Simulation summary

Crystal; Symmetry; Case; Functional; Remark; Formation energy from the elements [eV atom⁻¹]; experiment
tetragonal SbSO; I4/mmm; -; DFT-r2SCAN; -; -0.7; -
orthorhombic Bi₂WO₆; Aea2; -; DFT-PBEsol; -; -1.8; Bi2WO6 (Pca21): formation enthalpy -1441 kJ/mol (oxide-melt solution calorimetry)
tetragonal In₂AsSb₂P₅; I-4m2; -; OFR2; -; 0.2; -
tetragonal ordered Sn₀.₅Ge₀.₅O₂; I-4; -; DFT-r2SCAN; -; -1.6; -
rhombohedral VMo₂C₂; R-3m; -; DFT-r2SCAN; -; -0.3; -
orthorhombic ordered Sn₀.₅Ge₀.₃Si₀.₂; Imm2; -; MS0; doubtful: it includes the strain energy of another functional's geometry; 0.1; -
monoclinic C₈H₆O₂; P2₁/c; -; r2SCAN+D3(BJ)-ATM; -; -0.2; -
monoclinic Ti₂NbTe₄; C2/m; -; DFT-r2SCAN; -; -0.7; -
orthorhombic CdGePBi; I2₁2₁2₁; -; PET-OMat-S (machine-learned potential); -; 0.1; -
orthorhombic RbCN; Pmmn; -; DFT-PBEsol; -; -0.2; RbCN (Fm-3m): formation enthalpy -117 kJ/mol (298.15 K)
monoclinic NbWMoTe₆; Cm; -; optPBE-vdW; doubtful: it includes the strain energy of another functional's geometry; -0.2; -
tetragonal Ni₃Au₄; I4/mmm; ferromagnetic order; mBEEF; doubtful: it includes the strain energy of another functional's geometry; 0.0; -
hexagonal Fe₆GaSi; P-6m2; -; SevenNet-l3i5 (machine-learned potential); -; -0.2; -
orthorhombic HfTiVN₄; Cmc2₁; -; WC; doubtful: it includes the strain energy of another functional's geometry; -1.7; -
tetragonal Cs₄RbAuO₂S; P4/mmm; -; SevenNet-0 (machine-learned potential); -; -1.0; -
orthorhombic Cu₂BiSbS₂Cl₄; Amm2; -; BEEF-vdW; doubtful: it includes the strain energy of another functional's geometry; -0.6; -
SrLaRu2Ge2; P4mm; -; optB88-vdW; doubtful: it includes the strain energy of another functional's geometry; -0.6; -
monoclinic C₅H₈NO₃PTe; P2₁/c; -; r2SCAN+D4; doubtful: it includes the strain energy of another functional's geometry; -0.5; -
MnNi2Bi; P4/mmm; -; DFT-r2SCAN; -; 0.1; -
triclinic BeAg₂SiTe₃S; P1; -; rSCAN; -; -0.3; -
trirutile CuTa₂O₆; -; -; DFT-PBEsol; -; -2.4; -
Mg7SnO8; R-3m; -; DFT-HSE06; doubtful: it includes the strain energy of another functional's geometry; -2.5; -
Ti9Hg3CN2; P-3m1; -; DFT-PBEsol; -; -0.9; -
rhombohedral Sc₂SbBi; R-3m; -; PET-OMat-S (machine-learned potential); -; -0.8; -